## KTlH2Cl4 (I422)
MS1 results
volume: 25.2 Å3/atom

## SrBi2Al2O7 (R32, no. 155)
MS-PBEl results
volume: 17.3 Å3/atom

## Ca3As2P (P-62m, no. 189), -0.75% uniaxial strain along [0001]
HSE06 results
volume: 25.5 Å3/atom

## ordered Hf0.5Ti0.5GeO4 (Cmm2, no. 35)
PBEsol results
volume: 10.4 Å3/atom

## Ni2In2SnSb (P-4m2, no. 115)
r²SCAN results
volume: 19.9 Å3/atom

## CsRb2Br3F6 (C2/m, no. 12)
r²SCANh results
volume: 28.2 Å3/atom

## MgPtCuGa (F-43m)
PBEsol results
volume: 14.4 Å3/atom

## galena (lead sulphide) (Fm-3m, no. 225), -0.5% uniaxial strain along [110]
r²SCAN results
volume: 26.6 Å3/atom
experimental value: unstrained PbS (Fm-3m): volume 26.06 Å³/atom (250 K, diffraction)

## MnInAl (P4_2/mmc, no. 131)
HSE06 results
remark: not the ground state; doubtful
volume: 21.1 Å3/atom

## Nb9Fe2Ru (C2/m)
r²SCAN results
volume: 16.2 Å3/atom

## MnP-type platinum monogermanide (Pnma, no. 62)
PET-OMAD-S (machine-learned potential) results
volume: 16.1 Å3/atom
experimental value: volume 16.14 Å³/atom (diffraction)

## MgYSn2 (P4/mmm)
HISS results
volume: 24.5 Å3/atom